Computed values

Q: What does PBEsol give for CaCu5-type LaCo5 (P6/mmm)?
A: The D$_{calc}$ is 8.704 g cm⁻³, the mean nearest-neighbor separation is 2.496 angstrom, the lattice parameter along the a axis is 4.932 angstrom, the unit-cell parameter c is 3.927 angstrom and the avg. 1NN shell distance (Co site) is 2.439 angstrom.
When it is measured, the density is 8.05 g/cm³ (CaCu5 type) and a = 5.109, c = 3.97 Å (diffraction).